Computed values

With PBE, we obtain for SrPbCd₄O₆ in Cmmm, no. 65 a mean atomic volume of 17 Å^3/atom.
Calculations on AuSn₂ in Fm3̄m, no. 225 with SevenNet-0 (machine-learned potential) yield a mean atomic volume of 26 Å^3/atom. Experimentally, AuSn2 (Pbca) has a volume of 23.72 Å³/atom (diffraction).
Calculations on ordered Sn₀.₅Ge₀.₂₅Si₀.₂₅ in P4̄m2, no. 115 with PBE yield a mean atomic volume of 29 Å^3/atom.
With PET-MAD-S 1.6+D3(BJ) (machine-learned potential), we obtain for Ga₂AlSb₃ in Cc, no. 9 a mean atomic volume of 29 Å^3/atom.
With PBE, we obtain for ordered Cs₀.₂₅Rb₀.₇₅H in Pm3̄m, no. 221 (uniaxial strain ε = -0.75% along [110]) a mean atomic volume of 29 Å^3/atom.
Calculations on Hf3TiTe8 in P2/m (-0.75% biaxial strain in the (001) plane) with PBE+D3(BJ) yield a mean atomic volume of 27 Å^3/atom.
With MACE-MPA-0 (machine-learned potential), we obtain for indium antimonide (InSb) in Pmmn, no. 59 (+1% equibiaxial strain in (100)) a mean atomic volume of 29 Å^3/atom. In the lab, unstrained InSb (F-43m) shows a volume of 34.12 Å³/atom (diffraction).
With LDA, we obtain for CaCdF4 in P4/mmm (+1.6% biaxial strain in the (100) plane) a mean atomic volume of 13 Å^3/atom.
Calculations on Pb₃HgNbP₄ in P4̄3m, no. 215 (at 8 GPa) with MACE-MPA-0 (machine-learned potential) yield a mean atomic volume of 25 Å^3/atom.
Calculations on bcc tantalum with PBE yield a mean atomic volume of 18 Å^3/atom. In the lab, it shows a volume of 18.06 Å³/atom (diffraction).
With MS2, we obtain for Mg₃SeTe₂ in P3m1, no. 156 a mean atomic volume of 31 Å^3/atom.
Calculations on CoZn₂O₃ in Cm, no. 8 with SevenNet-l3i5 (machine-learned potential) yield a mean atomic volume of 12 Å^3/atom.